Calculated properties

NiRu3Mo2 (#187) | HSEsol (remark: without LO-TO splitting) | highest phonon wavenumber at q = 0 (without LO–TO splitting): 297 cm⁻¹
Hf2Pb3O7 (#139) | SevenNet-0 (machine-learned potential) (remark: without LO-TO splitting) | highest phonon wavenumber at q = 0 (without LO–TO splitting): 696 cm⁻¹
B2 NiMn (Pm-3m) | HSE06 (remark: without LO-TO splitting) | highest phonon wavenumber at q = 0 (without LO–TO splitting): 256 cm⁻¹
ZnCoMn2 (#99), -0.75% biaxial strain in the (100) plane | r2SCAN (remark: without LO-TO splitting) | highest phonon wavenumber at q = 0 (without LO–TO splitting): 258 cm⁻¹
MnFe2Al3 (P4/mmm) | PBEsol (remark: without LO-TO splitting) | highest phonon wavenumber at q = 0 (without LO–TO splitting): 354 cm⁻¹
Ti2VAu (P42/mmc) | r2SCAN (remark: without LO-TO splitting) | highest phonon wavenumber at q = 0 (without LO–TO splitting): 356 cm⁻¹
AlGaNi2 (#123) | r2SCAN (remark: without LO-TO splitting) | highest phonon wavenumber at q = 0 (without LO–TO splitting): 338 cm⁻¹
hexagonal-diamond Ge (P63/mmc), +2.4% biaxial strain in the (11-20) plane, other dimensions held | GFN1-xTB (tight binding) (remark: without LO-TO splitting) | highest phonon wavenumber at q = 0 (without LO–TO splitting): 218 cm⁻¹; vs observed: unstrained Ge (4-layer polytype, P63/mmc): highest zone-centre phonon = 299 cm⁻¹ (powder, Raman)
K2SCl4 (#139) | HSE06 (remark: without LO-TO splitting) | highest phonon wavenumber at q = 0 (without LO–TO splitting): 270 cm⁻¹
ZrAl2 (P6/mmm) | SevenNet-l3i5 (machine-learned potential) (remark: without LO-TO splitting) | highest phonon wavenumber at q = 0 (without LO–TO splitting): 431 cm⁻¹
InLiRbCsH6 (#156), -0.8% biaxial strain in the (0001) plane | r2SCAN (remark: without LO-TO splitting) | highest phonon wavenumber at q = 0 (without LO–TO splitting): 1379 cm⁻¹
NbGe2 (I4/mmm) | HSE06 (remark: without LO-TO splitting) | highest phonon wavenumber at q = 0 (without LO–TO splitting): 222 cm⁻¹
HgCd4Se5 (#160), at 2 GPa | HSE06 (remark: without LO-TO splitting) | highest phonon wavenumber at q = 0 (without LO–TO splitting): 206 cm⁻¹
SnLa3O (#221) | PBEsol (remark: without LO-TO splitting) | highest phonon wavenumber at q = 0 (without LO–TO splitting): 369 cm⁻¹
InK2CsCl6 (#146), -2% biaxial strain in the (0001) plane | PBEsol (remark: without LO-TO splitting) | highest phonon wavenumber at q = 0 (without LO–TO splitting): 264 cm⁻¹
LiNiRhSc (#216) | PET-OMat-S (machine-learned potential) (remark: without LO-TO splitting) | highest phonon wavenumber at q = 0 (without LO–TO splitting): 405 cm⁻¹
Ti2ZrCaO7 (#5) | MACE-MPA-0 (machine-learned potential) (remark: without LO-TO splitting) | highest phonon wavenumber at q = 0 (without LO–TO splitting): 790 cm⁻¹
TaSrP2O8 (#12), on the lattice of SrVP2O8 | PET-OMat-S (machine-learned potential) (remark: without LO-TO splitting) | highest phonon wavenumber at q = 0 (without LO–TO splitting): 1167 cm⁻¹
beta-PbO2 (#136), +1.5% biaxial strain in the (110) plane | PET-MAD-S 1.6+D3(BJ) (machine-learned potential) (remark: without LO-TO splitting) | highest phonon wavenumber at q = 0 (without LO–TO splitting): 626 cm⁻¹; vs observed: unstrained PbO2 (P42/mnm): highest zone-centre phonon = 653 cm⁻¹ (Raman)
PtRh2Ir (#139) | MACE-MPA-0 (machine-learned potential) (remark: without LO-TO splitting) | highest phonon wavenumber at q = 0 (without LO–TO splitting): 199 cm⁻¹
Zn4LiAu2 (#166) | PET-MAD-S 1.6 (machine-learned potential) (remark: without LO-TO splitting) | highest phonon wavenumber at q = 0 (without LO–TO splitting): 406 cm⁻¹
SnHgAgCuS4 (#82) | PBEsol (remark: without LO-TO splitting) | highest phonon wavenumber at q = 0 (without LO–TO splitting): 329 cm⁻¹
NbSbO5 (#85) | PET-OMat-S (machine-learned potential) (remark: without LO-TO splitting) | highest phonon wavenumber at q = 0 (without LO–TO splitting): 874 cm⁻¹
K3FrBr4 (#65) | r2SCAN (remark: without LO-TO splitting) | highest phonon wavenumber at q = 0 (without LO–TO splitting): 132 cm⁻¹